First-principles data

Crystal & Symmetry & Case & Functional & Remark & Result & expt. \\
\hline
HfO2: monoclinic HfO2 with 1 F, 1 La and 1 O added, and 1 Hf removed, in charge state −2, structure 4c7dd1 & - & - & our DFT code (PBEsol) & - & energy referenced to the starting point 0.57 eV & - \\
0.8 µm of Al2AsSb, doped to 1e15 cm⁻³ & - & - & DFT-PBEsol & - & excess energy over the binary phases 33.3 meV per atom & - \\
WMnB & Pnma & (102) surface & DFT (r2SCAN) & - & surface energy per unit area 3.25 J m⁻² & - \\
Ga-doped Si (1×10¹³ cm⁻³) under +0.6% strain & - & - & VASP (PBEsol) & - & BE 39.0 meV; carrier freeze-out temperature 46.2 K & - \\
BaZrRh5As2 & P4/mmm & - & DFT-PBE & - & magnetic moment per atom 0.00 μ_B/atom & - \\
I2 Sc2 Si1 & R3̄m & - & r²SCAN+rVV10 & - & ρ 4.41 g/cc; energy above the lowest-energy combination of other phases 14 meV per atom; cohesive energy 4.39 eV per atom & - \\
Si: silicon with 1 C and 1 Si added, in charge state +2, structure e82db6 & - & - & our DFT code (PBEsol) & - & energy referenced to the starting point 0.38 eV & - \\
Si–CH₂–Si dimer with H₂N on the left and OH on the right at +1.5% applied strain & - & - & DFT-PBE & - & strain and crowding energy E_strain+crowding 0.28 eV per dimer & - \\
Cl2 F1 Nb1 O1(100) surface & Cmcm & - & r²SCAN+rVV10 & - & semi-local DFT ionization potential (IP) 8.47 eV; depth of the conduction band minimum below the vacuum level in semilocal DFT 6.58 eV & - \\
CaTh4Co4 & Pmmn & - & r²SCAN+rVV10 & - & magnetic moment per atom 0.00 μ_B/atom & - \\
H2N–Si–S–Si(O)–OH dimers at −0.5% strain & - & - & Quantum ESPRESSO (PBE, equivalent core) & - & shift of the oxygen 1s core level 0.45 eV; Si 2p XPS shift of the left-hand atom 1.12 eV; right-atom Si 2p BE shift 2.01 eV & - \\
Mg2HfNi2 & I4mm & - & DFT (r2SCAN) & the magnetic order is undecided & maximum magnetic moment on an individual atom 0.40 Bohr magnetons; saturation magnetisation μ_0M_s 0.02 T; magnitude of the spin polarisation P at the Fermi energy 6 %; energy by which FM order is favored over the best competing order -0.3 meV per magnetic atom & - \\
14 µm of 3C-BP, doped to 2e15 cm⁻³ & - & - & Band-to-band tunnelling model with HSE06 gap and PBE momentum matrix elements & an upper limit & decimal logarithm of the current density due to tunnelling at breakdown -20 A/cm² & - \\
orthorhombic CaSiN₂ & - & - & hybrid DFT (HSE06) & - & calculated minimum direct band gap 4.90 eV & optical gap 4.5 eV (at an unstated temperature, by diffuse reflectance) \\
Zn knocked out of AlN at +2% strain & - & - & VASP (LDA) & - & minimum electron kinetic energy for displacement (E_min) 359 keV; energy stored in the Frenkel pair 8.40 eV; Ea (return) 0.799 eV; defect-pair relaxation volume V_rel 13.5 Å^3 & - \\
Sn PKA in GaAs (ε = −2%) & - & - & VASP (LDA) & - & minimum electron kinetic energy for displacement (E_min) 490 keV; energy stored in the Frenkel pair 5.23 eV; Ea (return) 0.871 eV; defect-pair relaxation volume V_rel -5.23 Å^3 & - \\
Cl6 Cu1 Rh1 Tl2 & R3 & - & r²SCAN+rVV10 & - & ρ 5.51 g/cc; cohesive energy 3.25 eV per atom & - \\
Rb2LiYF6 & Fm-3m & - & hybrid DFT (HSE06) & - & calculated minimum direct band gap 9.35 eV & - \\
KLaTiO4 & P4/nmm & - & DFT (r2SCAN) & - & average volume per atom 14.2 A^3/atom & volume 14.20 Å³/atom (298 K, diffraction) \\
F2 Hg1(0001) surface & P3̄m1 & - & rev-vdW-DF2 & - & IP 8.28 eV & - \\
CsCl-type ThTe(100) surface & - & - & r²SCAN+rVV10 & - & surface energy per unit area 1.25 J m⁻² & - \\
TiC/2.1 nm HfO₂/0.5 nm SiO₂ (O-plane vacancies: 3, contact-plane vacancies: 4, 2nd plane: 3 N + 1 O) & - & - & PBEsol rigid separation & - & work of separation 10.9 J m⁻² & - \\
W3ReSiAs5 & Cm & - & DFT (r2SCAN) & - & heat of formation -0.13 eV per atom & - \\
Mg1 Pd2 & Pnma & - & DFT (r2SCAN) & - & heat of formation -0.59 eV per atom & - \\
Li1 Te2 U1 & P3̄m1 & - & r²SCAN+rVV10 & - & degree of elongation of the equilibrium particle shape 1; equilibrium morphology flatness 1.4; area-weighted mean surface energy from the Wulff construction 0.57 J m⁻²; formation energy ΔEf for a 5 nm crystallite -0.969 eV per atom; contribution of {0001} to the surface area of the equilibrium crystal shape (ECS) 14 % & - \\
MgZn2-type KNa₂ & - & - & DFT (r2SCAN) & - & calculated bandgap energy 0.00 eV & - \\
K1 Mg2 Pt1 & Cmcm & - & r²SCAN+rVV10 & - & average volume per atom 26.8 A^3/atom & - \\
Cu1 Ir1 O2 & P6₃/mmc & - & DFT (r2SCAN) & - & heat of formation -0.56 eV per atom & - \\
alpha-Sr₃(PO₄)₂ & - & - & an estimate of Eu²⁺'s light (r²SCAN+U ΔSCF and a learned potential's force constants, scaled to measurement) & - & Eu²⁺ 5d-4f PL energy (est.) 2.91 eV & - \\
Br1 Ca2 H3 & P6₃/mmc & - & DFT (r2SCAN) & - & average volume per atom 15.0 A^3/atom & - \\
Se-doped Al₄₈N₄₈ under +0.9% strain & - & - & our DFT code (r²SCAN, Freysoldt) & - & depth of the (+1/−1) charge-state transition level -0.000320 eV; vertical ionization energy of the defect 0.586 eV & - \\
Ge1 Rh1 Th1(101) surface & Pnma & - & DFT (r2SCAN) & - & workfunction 2.72 eV & - \\